{"compound": "SnSi2Ge3 (100) surface", "space_group": "I-4m2, no. 119", "system": "8.1 Å film, hydrogen-capped", "method": "PBEsol", "calculated direct band gap [eV]": 0.794}
{"compound": "θ-Al2O3", "space_group": "C2/m", "system": "(001) surface, 5.5 Å film", "lab value": "bulk Al2O3 (sapphire, R-3c): band gap 8.86 eV (perpendicular orientation)", "method": "BLYP", "calculated direct band gap [eV]": 3.046}
{"compound": "rock-salt RbBr", "space_group": "Fm-3m", "lab value": "band gap 7.4 eV (rocksalt)", "method": "PBE0@PBE", "calculated direct band gap [eV]": 6.256}
{"compound": "thallium gallium disulfide (TlGaS2)", "space_group": "P3m1, no. 156", "system": "2D form, 1 layer", "lab value": "bulk TlGaS2 (monoclinic, C2/c): smallest direct gap 2.62 eV (single crystal, low temperature, exciton peak plus estimated exciton binding energy, exciton absorption)", "method": "LDA", "calculated direct band gap [eV]": 0.993}
{"compound": "K5Ba2Sb3", "space_group": "I4/mmm", "system": "(100) surface, 11.6 Å film", "method": "PBEsol", "calculated direct band gap [eV]": 0.420}
{"compound": "GaAl2PAs2 (11-20) surface", "space_group": "P3m1, no. 156", "system": "4.0 Å film", "method": "PBE0@PBE", "calculated direct band gap [eV]": 3.432}
{"compound": "ZnPS3", "space_group": "C2/m, no. 12", "method": "HSE06", "calculated direct band gap [eV]": 3.557}
{"compound": "skippenite (Bi2Se2Te)", "system": "2D form, 1 layer", "lab value": "bulk Bi2Se2Te (alloy, R-3m): band gap 0.25 eV (ARPES at 10-80 K)", "method": "PBE0@PBE", "calculated direct band gap [eV]": 2.523}
{"compound": "alpha-sodium azide (100) surface", "system": "14.8 Å film", "method": "HSE06@PBE", "calculated direct band gap [eV]": 5.428}
{"compound": "rutile germania (100) surface", "system": "11.2 Å film", "lab value": "bulk GeO2 (rutile, P42/mnm): band gap 4.68 eV (10 K, optical absorption)", "method": "RPBE", "calculated direct band gap [eV]": 1.686}
{"compound": "rutile TiO2", "space_group": "P42/mnm", "system": "(001) surface, 7.4 Å film", "lab value": "bulk TiO2 (rutile, P42/mnm): smallest direct gap 3.2 eV", "method": "PBE", "calculated direct band gap [eV]": 1.620}
{"compound": "Ge3H", "system": "2D form, with F for the outermost H", "method": "HSE06", "calculated direct band gap [eV]": 0.939}
{"compound": "wurtzite BeSe", "space_group": "P63mc", "system": "(11-20) surface, 3.7 Å film", "lab value": "bulk BeSe (zincblende, F-43m): smallest direct gap 5.5 eV (direct gap at zone centre)", "method": "rSCAN", "calculated direct band gap [eV]": 4.334}
{"compound": "MgZnO2 (11-20) surface", "space_group": "R-3m, no. 166", "system": "7.5 Å film", "lab value": "MgZnO2 (alloy, P63mc): band gap 4.5 eV (film)", "method": "PBE0@PBE", "calculated direct band gap [eV]": 3.344}
{"compound": "TaNbO5", "space_group": "P21/m", "system": "(010) surface, 3.8 Å film", "method": "HSE06@PBE", "calculated direct band gap [eV]": 4.785}
{"compound": "InGaS2", "space_group": "R3m, no. 160", "system": "2D form, 3 layers", "method": "HSE06@PBE", "calculated direct band gap [eV]": 1.859}
{"compound": "SnSiO4 (100) surface", "space_group": "I-4, no. 82", "system": "13.1 Å film", "method": "r2SCAN", "calculated direct band gap [eV]": 3.168}
{"compound": "MgLiBi (110) surface", "space_group": "F-43m, no. 216", "system": "4.6 Å film", "lab value": "bulk MgLiBi (antifluorite type, F-43m): band gap 0.4 eV", "method": "r2SCAN", "remark": "doubtful: the cells may differ in a second way, such as a distortion that only some of them made, so their differences needn't come from the stated change", "calculated direct band gap [eV]": 1.484}
{"compound": "rock-salt magnesium sulfide (001) surface", "system": "15.5 Å film", "method": "PW91", "calculated direct band gap [eV]": 3.117}
{"compound": "hexagonal zinc selenide (10-10) surface", "system": "10.3 Å film", "lab value": "bulk ZnSe (wurtzite, P63mc): band gap 2.8 eV", "method": "HSE06@PBE", "calculated direct band gap [eV]": 2.726}
{"compound": "3R-MoTe2", "space_group": "R3m", "lab value": "MoTe2 (P63/mmc): smallest direct gap 1.06 eV (roughly, as the A exciton's energy, at an unstated temperature, by spectroscopic ellipsometry, on exfoliated multilayer flakes)", "method": "HSE06@PBE", "calculated direct band gap [eV]": 1.591}
{"compound": "In2SeS", "space_group": "P3m1, no. 156", "system": "2D form, 2 layers", "method": "GLLB-SC", "calculated direct band gap [eV]": 2.238}
{"compound": "M'-YTaO4", "space_group": "P2/c", "lab value": "YTaO4 (C2/c): optical gap 5.0 eV (single crystal, absorption edge from Tauc plots of polarized transmittance)", "method": "HSE06@PBE", "calculated direct band gap [eV]": 6.311}
{"compound": "BiSbTe3", "space_group": "P2/m, no. 10", "system": "2D form, 2 layers", "method": "PBE+D3(BJ)", "calculated direct band gap [eV]": 0.497}